{"compound": "MnP-type NiSi", "space_group": "Pnma", "system": "(100) surface, 10.2 Å film", "method": "RPBE", "calculated band gap [eV]": 0.00, "expt.": "bulk NiSi (Pnma): band gap = 0 eV (a metal, no gap)"}
{"compound": "LuF3", "space_group": "P-3c1", "system": "neutral fluorine vacancy (next to 6 F and 3 Lu), fluorine-rich, 24 atoms/cell", "method": "SevenNet-0 (machine-learned potential)", "formation energy [eV]": 5.03}
{"compound": "SnGeSeTe", "space_group": "R3m", "system": "iodine-on-selenium substitution, 25% I doping", "method": "DFT (PBEsol)", "lattice constant a [Å]": 4.152, "lattice constant c [Å]": 21.89, "mean distance from the doped site to its 6 nearest neighbours [Å]": 3.085, "change in volume per atom [%]": 3.847}
{"compound": "W2MoGe2Si4", "space_group": "Fmm2", "system": "neutral Ge-on-Si antisite (next to 1 Ge, 3 Mo, 4 Si and 2 W), 27-atom cell, from the pure elements", "method": "SevenNet-l3i5 (machine-learned potential)", "formation energy [eV]": 0.61}
{"compound": "AgGaSeTe", "space_group": "C2", "method": "DFT (PBEsol)", "volume [Å³ per atom]": 27.0}
{"compound": "Ta2W2SSe7", "space_group": "Pm", "method": "r²SCAN+D3(BJ)", "formation energy [eV per atom]": -0.79}
{"compound": "SnSi7C8", "space_group": "Pm", "system": "neutral Si vacancy (site 5 of 7), 32-atom cell, from the pure elements", "method": "vdW-DF2", "remark": "doubtful: it includes the strain energy of another functional's geometry", "formation energy [eV]": 5.59}
{"compound": "Bi2FeRuO6", "space_group": "R3", "method": "r2SCAN meta-GGA", "remark": "doubtful: it includes the strain energy of another functional's geometry", "energy of mixing from BiRuO3 and BiFeO3 in the R3c structure [meV/atom]": -27.28}
{"compound": "ordered PbS0.5Se0.5", "space_group": "P4/mmm", "system": "(110)-oriented surface, film 12.0 angstroms in thickness", "method": "DFT (PBE)", "remark": "doubtful: it includes the strain energy of another functional's geometry", "surface energy [J/m²]": 0.14}
{"compound": "AlCu", "space_group": "R-3m", "system": "(10-10) surface, 6.3 Å film", "method": "PBE+rVV10L", "work function [eV]": 4.34}
{"compound": "NaMgF3", "space_group": "Pnma", "system": "(100) surface, 11.0 Å film", "method": "r2SCAN meta-GGA", "remark": "doubtful: it includes the strain energy of another functional's geometry", "surface energy [J/m²]": 0.82}
{"compound": "KYF4", "space_group": "R-3m", "system": "(11-20)-oriented surface, film 10.1 angstroms in thickness", "method": "DFT (PBEsol)", "surface energy [J/m²]": 0.44}